First-principles data

Formula	Symmetry	Case	Method	Remark	Result	experiment
kappa-Fe3AlC	-	-	GGA-PBEsol	-	density of states within about 0.2 eV of the Fermi energy 0.984 states/eV per atom; spin polarization ratio near the Fermi energy -53.01 %; max. atomic spin moment m_s 1.055 Bohr magnetons	-
CoNiSi4	P4/mmm	-	GFN1-xTB (tight binding)	without LO-TO splitting	highest Γ-point phonon frequency 353 1/cm	-
SnGe6Si3	Cm	-	r2SCAN+rVV10	doubtful: it includes the strain energy of another functional's geometry	heat of formation 0.04 eV per atom	-
ZrTi5C2N2	C2	-	GFN1-xTB (tight binding)	-	lowest Γ-point phonon frequency excluding acoustic modes (imaginary reported as negative) 134.2 1/cm	-
GaBP2	P3m1	+1.6% biaxial strain in the (0001) plane, other dimensions held	PET-OMat-S (machine-learned potential)	without LO-TO splitting	highest Γ-point phonon frequency 674 1/cm	-
In3Ga5Se8	-	sheet, +2% biaxial strain in its plane	LDA	-	EA 4.52 eV	-
GaAlN2	P3m1	-2.4% biaxial strain in the (0001) plane	GGA-PBE	without LO-TO splitting	highest Γ-point phonon frequency 705 1/cm	-
Ga3AlAs4	Cm	-1% biaxial strain in the (001) plane	HSE06@PBE	-	computed smallest direct gap 1.532 eV	Ga0.75Al0.25As (alloy, F-43m): band gap 1.81 eV (film, 300 K, direct, reflectivity)
Cd2STe	P-4m2	+1.5% biaxial strain in the (110) plane, other dimensions held	LDA	without LO-TO splitting	highest Γ-point phonon frequency 256 1/cm	-
magnesium silicon arsenide (MgSiAs2)	Pna21	-	vdW-DF-cx	-	heat of formation -0.29 eV per atom	-
PbFCl-type BaFI	-	-	GGA-PBEsol	-	volume 28.1 Å3/atom	volume 28.74 Å³/atom (diffraction)
zinc-blende AlP	F-43m	+1.5% uniaxial strain along [001]	GGA-PBE	without LO-TO splitting	highest Γ-point phonon frequency 426 1/cm	unstrained AlP (zincblende, F-43m): zone-centre TO phonon 54.5 meV
Sr4ScNbO8	C2/m	+0.5% uniaxial strain along [010]	GGA-PBE	-	E_strained − E_unstrained 0.211 meV/atom; longitudinal stress in uniaxial tension (+) or compression (−) 1.002 GPa	-
W3Mo2Si10	C2/m	-	r²SCAN	-	length of lattice vector a 19.77 Å; b 4.540 Å; lattice parameter c 4.517 Å; theoretical density 8.454 g/cm^3; nearest-neighbor distance averaged over all atoms 2.585 Å; conventional unit-cell parameter β 96.90 degrees	-
FeCoNi	I4mm	+2% biaxial strain in the (100) plane	LDA	-	net magnetization 1.59 μ_B/atom	unstrained Fe0.3333Co0.3333Ni0.3333 (alloy, Fm-3m): saturation moment per atom 1.7 μB (5 K, SQUID magnetometry)
CuGaCl4	P2/m	on the lattice of CuAlCl4	PBE+D3(BJ)	-	nearest-neighbor distance averaged over all atoms 2.390 Å; average distance from the Ga site to its 6 nearest neighbors 2.400 Å	-
2H β-gallium monoselenide	-	-	LDA	-	volume 24.0 Å3/atom	volume 24.24 Å³/atom (diffraction)
CdInAlO4	R3m	at 1.5 GPa	GGA-PBE	-	computed band gap 0.96 eV	-
MgCdGeSiO6	R3	+1.5% biaxial strain in the (0001) plane	mBJ	-	electron effective mass m* 0.39 m₀	-
titanium monosulphide (TiS)	P63/mmc	+1.5% uniaxial strain along [11-20]	SevenNet-0 (machine-learned potential)	-	E_strained − E_unstrained 1.263 meV/atom; longitudinal stress in uniaxial tension (+) or compression (−) 1.786 GPa	-
Nb6Fe8Zn15	Fm-3m	-	GGA-PBE	-	length of lattice vector a 11.94 Å	-
CdHg3Te4	Cm	-	MACE-MPA-0 (machine-learned potential)	-	heat of formation -0.26 eV per atom	-
MgCl2	Pnnm	-	r2SCAN+D3(BJ)-ATM	-	volume 21.3 Å3/atom	MgCl2 (P-3m1): volume 22.68 Å³/atom (diffraction)
V2Mo2Ge3Si5	Amm2	-	RPBE	-	density of states within about 0.4 eV of the Fermi energy 0.359 states/eV per atom	-
θ-Al2O3	C2/m	-	GGA-PBE	-	computed band gap 4.46 eV	band gap 7.4 eV (θ)
tetragonal barium metatitanate	P4mm	-3% uniaxial strain along [001]	GW (G0W0 from LDA)	-	computed band gap 3.31 eV	unstrained BaTiO3 (tetragonal, P4mm): band gap 3.2 eV (approximate)
In6GaAlN8	P3m1	-1.5% uniaxial strain along [0001]	PBE+D4	-	electron effective mass m* 0.06 m₀	-
ZrSnS4	-	sheet, on the lattice of ZrSnSe4	GGA-PBEsol	-	ionization potential 6.68 eV	-
Mg4GeSiO8	P3m1	+1.6% uniaxial strain along [0001]	WC	-	computed smallest direct gap 3.870 eV	-
Nb2PtPdSi2	Pmn21	+3% biaxial strain in the (001) plane	PET-OMat-S (machine-learned potential)	-	E_strained − E_unstrained 27.09 meV/atom; mean in-plane stress σ_∥ (positive = tensile) 8.951 GPa	-
AlB2-type titanium diboride	-	-	vdW-DF-cx	-	density of states within about 0.2 eV of the Fermi energy 0.128 states/eV per atom	-
LaSbTe	P4/nmm	-1.6% biaxial strain in the (110) plane	GGA-PBE	doubtful	density of states within about 0.2 eV of the Fermi energy 0.236 states/eV per atom	-